formula  space group  system  functional  remark  result  experiment
germanium(II) selenide  -  2D form, isotropic in-plane strain of -0.5%  HSE06  doubtful  ionization potential 6.12 eV  -
FeMnBa2O5  Fmmm, #69  -  PBE+U  -  lattice constant a 7.933 Å; lattice constant b 8.073 Å; lattice constant c 17.62 Å  -
CuPt-ordered AlGaAs2  -  under uniaxial strain of +3% in the [1-100] direction  GW (G0W0 from PBE)  -  calculated band gap 1.17 eV  -
Ca3GeS  Pnma, #62  -  r2SCAN  -  formation energy -1.34 eV/atom  -
HfCoF6  Fm-3m, #225  -  LDA  -  magnetic moment 0.38 μB/atom  -
Ge2SSe  Pmn21, #31  (010) in-plane biaxial strain of +2.4%  HSE06@PBE  -  calculated smallest direct gap 1.744 eV  unstrained Ge2SSe (alloy, Pnma): smallest direct gap 1.38 eV (polarised absorption and photoreflectance)
monoclinic hafnium(IV) oxide  P21/c, #14  -  PET-MAD-S 1.6 (machine-learned potential)  -  volume 11.6 Å³/atom  volume 11.53 Å³/atom (diffraction)
AlGaSc2O6  R3, #146  pressurized to 5 GPa  PBEsol  doubtful: the result may have an error that comes from the set-up or the analysis  electron effective mass 2.98 m_e  -
BaSrHfTiO6  F-43m  -  HSE06  -  calculated smallest direct gap 3.997 eV  -
Hf8C5  R-3m  -  SevenNet-l3i5 (machine-learned potential)  -  volume 15.5 Å³/atom  -
Pd4Se3S5  R3, #146  (10-10) in-plane biaxial strain of +3%  r2SCAN  -  lattice constant c 10.74 Å; density 6.023 g/cm³; mean distance to the nearest neighbour 2.259 Å; shortest distance from S to its first shell of neighbours 2.036 Å; longest distance from S to its first shell of neighbours 2.630 Å; strain normal to the (10-10) plane -3.354 %  -
defect chalcopyrite cadmium indium telluride  I-4, #82  -  LDA  -  volume 32.9 Å³/atom  volume 34.10 Å³/atom (diffraction)